{"formula": "wolframite-type NiMoO4", "sg": "P2/c", "xc": "hybrid DFT (HSE06)", "remark": "not the ground state", "calculated largest gap near EF [eV]": 3.104, "calculated HOMO-LUMO energy gap ΔEHL [eV]": 3.104, "maximum spin magnetic moment on a single atom [Bohr magnetons]": 1.746, "measured": "band gap 1.7 eV (polycrystal, 295 K, optical reflectance edge); NiMoO4 (C2/m): ordered moment 1.45 μB (for Ni, 1.5 K, neutron powder diffraction)"}